Calculated properties

Compound & Symmetry & System & Functional & Remark & Calculated band gap [eV] & experiment \\
\hline
SbSBr (antimony sulfobromide) & Pnma, #62 & after r2SCAN+rVV10 structural relaxation & G0W0 from r²SCAN & - & 2.65 & band gap 2.2 eV \\
VCl3 & R-3 & - & revTPSS & it relaxed far from the starting structure & 0.47 & VCl3 (R-3): band gap 2.08 eV (film, 1 layer, 4.3 K, scanning tunnelling spectroscopy) \\
orthorhombic thulium orthoferrite & - & - & PBE0 & 4f levels left out & 4.43 & - \\
AsI$_3$ (arsenic(III) iodide) & R$\bar{3}$, #148 & - & PBE0 & - & 3.85 & band gap 2.08 eV (293 K, indirect, optical absorption) \\
BaV6O11 & P63/mmc & - & vdW-DF3-opt2 & - & 0.00 & - \\
alpha-manganese molybdate & - & - & B3LYP & - & 3.94 & - \\
demicheleite-(I) (BiSI) & Pnma & - & r²SCANh & - & 2.69 & band gap 1.63 eV (band-edge photoluminescence peak at room temperature) \\
high-temperature Ru$_2$Ge$_3$ & - & r²SCAN-relaxed geometry & DD-RSH-CAM with spin-orbit coupling & - & 0.54 & band gap 0.34 eV (high-temperature, thermal gap) \\